First-principles data

| crystal | symmetry | case | functional | remark | result | measured |
|---|---|---|---|---|---|---|
| BaGe₂Te₃ | P3̄m1 | on the lattice of BaSn2Te3 | GGA-PBEsol | - | calculated lowest direct band-gap energy E_dir 1.004 eV | - |
| C₁₆H₆F₄N₂O₂ | P2₁/c | - | DFT-LDA | - | calculated lowest direct band-gap energy E_dir 0.925 eV | - |
| Pb₃ZnTaNbO₉ | P3m1 | - | DD-PBE0 | doubtful: the step to a band edge, which was taken from another method's bands, may not hold here | calculated lowest direct band-gap energy E_dir 4.371 eV | - |
| ordered MoSSe₀.₅Te₀.₅ | P3m1 | -1% biaxial strain in the (0001) plane | rev-vdW-DF2 | - | calculated lowest direct band-gap energy E_dir 1.269 eV | - |
| Sc₂SiO₅ | Pnma | - | HSE06 hybrid DFT | - | calculated lowest direct band-gap energy E_dir 6.173 eV; median optical transition energy 10.76 eV | - |
| ordered Mg₀.₄Zn₀.₆S₀.₈Se₀.₂ | Imm2 | - | r2SCAN meta-GGA | - | calculated lowest direct band-gap energy E_dir 2.843 eV | - |
| C₁₄H₁₄N₄O₆ | P1̄ | - | HSE06+D3(BJ) | - | calculated lowest direct band-gap energy E_dir 3.534 eV | - |
| C₁₆H₄Cl₄N₄ | P1̄ | - | r2SCAN50 | - | calculated lowest direct band-gap energy E_dir 4.433 eV | - |
| orthorhombic BaSi₂ | - | - | optB88-vdW | - | calculated lowest direct band-gap energy E_dir 0.938 eV | BaSi2 (Pnma): smallest direct gap = 1.39 eV (film, 500 nm, 295 K, direct absorption edge from photocurrent spectrum) |
| B8P6SbAs | Amm2 | -1.2% uniaxial strain along [001] | GLLB-SC | - | calculated lowest direct band-gap energy E_dir 1.543 eV | - |
| PbSnTeSe | Pmm2 | -1.5% uniaxial strain along [100], other dimensions held | HSE06 hybrid DFT | - | calculated lowest direct band-gap energy E_dir 0.221 eV; elastic strain energy 1.644 meV atom⁻¹; uniaxial stress σ (positive in tension) -1.125 GPa | - |
| C₄Cl₃CoO₄Ge | R3 | on the lattice of C4Cl3CoO4Sn | r2SCAN+rVV10 | - | calculated lowest direct band-gap energy E_dir 3.320 eV | - |
| C6H18AlCl3N2 | Pnma | +2% uniaxial strain along [100] | HSE06+D3 | - | calculated lowest direct band-gap energy E_dir 7.408 eV; elastic strain energy -0.087 meV atom⁻¹; uniaxial stress σ (positive in tension) 0.130 GPa | - |
| Sn₃NO₄F₃ | R3 | - | DSH | - | calculated lowest direct band-gap energy E_dir 4.332 eV | - |
| Pb₃Zn₅S₆Te₂ | P3m1 | on the lattice of Cd3Zn5S6Te2 | GGA-PBEsol | - | calculated lowest direct band-gap energy E_dir 0.829 eV | - |
| C₁₆H₂Br₂F₁₀N₄ | P1̄ | at 6 GPa | HSE06+D3 | - | calculated lowest direct band-gap energy E_dir 2.523 eV; hole effective mass (harmonic mean over directions) 1.854 m0 | - |
| Ba₂CN₂Cl₂ | C2/m | - | r2SCAN meta-GGA | - | calculated lowest direct band-gap energy E_dir 4.587 eV | - |
| CsAs₄N₃O₆ | P6/mmm | +1.8% shear strain between [1-100] and [11-20] | CAM-B3LYP | - | calculated lowest direct band-gap energy E_dir 7.511 eV | - |
| Cs₄RbAuO₂Se | P4/mmm | - | r2SCAN meta-GGA | - | calculated lowest direct band-gap energy E_dir 1.506 eV | - |
| C₃₈H₄₀Cl₆N₆O₂S₂ | P1̄ | - | r2SCAN+D3(BJ) | doubtful: the cell isn't fully relaxed | calculated lowest direct band-gap energy E_dir 0.726 eV | - |
| CdIn₂S₄ | R3m | - | HSE06+D3(BJ) | - | calculated lowest direct band-gap energy E_dir 0.425 eV | CdIn2S4 (Fd-3m): smallest direct gap = 2.5 eV (300 K, reflectivity) |
| ordered ZrSn₀.₅Si₀.₅O₄ | Imm2 | - | SCAN | - | calculated lowest direct band-gap energy E_dir 3.076 eV | - |
| C₄H₉PO₄Se | Pc | at 2 GPa | DD-r2SCANH | - | calculated lowest direct band-gap energy E_dir 6.549 eV | - |
| C₇H₃F₂As | P2₁/m | - | r2SCAN+D4 | - | calculated lowest direct band-gap energy E_dir 2.705 eV | - |
| rutile SnO2 | P42/mnm | +2.25% shear strain between [110] and [001] | DD-r2SCANH | - | calculated lowest direct band-gap energy E_dir 3.841 eV | unstrained SnO2 (tetragonal, P42/mnm): band gap = 3.6 eV |
| HfSn4Se10 | P-3m1 | -1% biaxial strain in the (0001) plane | DFT-LDA | - | calculated lowest direct band-gap energy E_dir 0.867 eV | - |
| CsVBr₆ | F4̄3m | - | HSEsol | - | calculated lowest direct band-gap energy E_dir 1.437 eV; median optical transition energy 3.792 eV | - |
| delafossite CuScO₂ | R3̄m | - | PBEsol+U | - | calculated lowest direct band-gap energy E_dir 2.833 eV | optical gap = 3.88 eV (3-layer polytype, powder, UV-vis absorption spectra) |
| C₄H₉NO₂S | P1̄ | - | HSE06+D3 | - | calculated lowest direct band-gap energy E_dir 5.909 eV | - |
| HfGeN₂O | Cc | - | evGW0@PBEsol | - | calculated lowest direct band-gap energy E_dir 5.030 eV | - |
| C₁₂H₁₈Cd₂Cl₄N₆Se₂ | P1̄ | - | HSE06+D3(BJ) | - | calculated lowest direct band-gap energy E_dir 3.666 eV; shear modulus (VRH average) 4.93 GPa; Young's modulus E in the Hill approximation 13.14 GPa; Hill-averaged Poisson ratio 0.334 | - |
| Kr | Fm3̄m | - | LDA (VWN)+SOC | - | calculated lowest direct band-gap energy E_dir 6.572 eV | Kr (solid, Fm-3m): band gap = 11.61 eV |